Simulation summary

## PdAg$_{3}$YO$_{4}$ (Pnma, #62)
r2SCAN results
ρ: 7.24 g/cc
formation energy ΔE$_{cp}$ relative to the most competing phases: 80 meV/atom
cohesive energy E$_{c}$: 4.39 eV/atom

## SnCu$_{4}$Mg (F$\bar{4}$3m, #216)
r2SCAN results
net spin moment: 0.00 Bohr magnetons per atom

## BiP$_{2}$O$_{6}$F (P$\bar{1}$, #2)
r2SCAN+rVV10 results
net spin moment: 0.00 Bohr magnetons per atom

## CoIrBe2 (Fm-3m)
r2SCAN results
remark: the magnetic order is undecided
largest site-resolved magnetic moment: 1.37 Bohr magnetons
saturation magnetic polarisation J$_{s}$: 0.00 T
modulus of the electron spin polarization P(E$_{F}$): 0.00 %
magnetic energy difference ΔE = E$_{other}$ − E$_{FM}$ (lowest-energy other order): -39 meV per magnetic atom

## Cu$_{2}$GeSb$_{2}$S$_{6}$ (Cm, #8)
optB86b-vdW results
ΔH$_{f}$: -0.27 eV/atom

## Bi2Mn2O7 (Fd-3m)
r2SCAN results
ρ: 8.19 g/cc
formation energy ΔE$_{cp}$ relative to the most competing phases: 51 meV/atom
cohesive energy E$_{c}$: 4.46 eV/atom

## Mn$_{7}$Zr$_{6}$ (C2/m, #12)
r2SCAN results
cell volume per atom: 18.0 Å3/atom

## Ni$_{6}$HfSi (P4/mmm, #123)
r2SCAN results
ΔH$_{f}$: -0.45 eV/atom

## Al$_{2}$PdBaO$_{5}$ (Pmmn, #59)
r2SCAN results
cell volume per atom: 15.6 Å3/atom

## TcFe2B (Cmcm)
r2SCAN results
ΔH$_{f}$: -0.18 eV/atom

## Nb2Mn2Si (C2/m)
r2SCAN results
G: 119 GPa
Young's modulus of elasticity: 283 GPa

## SnAuMnNbSi (C2/m, #12)
r2SCAN results
net spin moment: 0.00 Bohr magnetons per atom

## VN (R-3m)
PBEsol results
cell volume per atom: 8.3 Å3/atom
observed: VN (Fm-3m): volume 8.77 Å³/atom (diffraction)

## CrFeMnLaN$_{4}$ (P1, #1)
r2SCAN results
ΔH$_{f}$: -0.78 eV/atom

## WOs9 (P63/mmc)
r2SCAN results
ρ: 22.19 g/cc
formation energy ΔE$_{cp}$ relative to the most competing phases: -2 meV/atom
cohesive energy E$_{c}$: 8.14 eV/atom
DOS(E$_{F}$): 0.56 per eV per atom

## Mg2Ti3 (C2/m)
r2SCAN results
cell volume per atom: 19.3 Å3/atom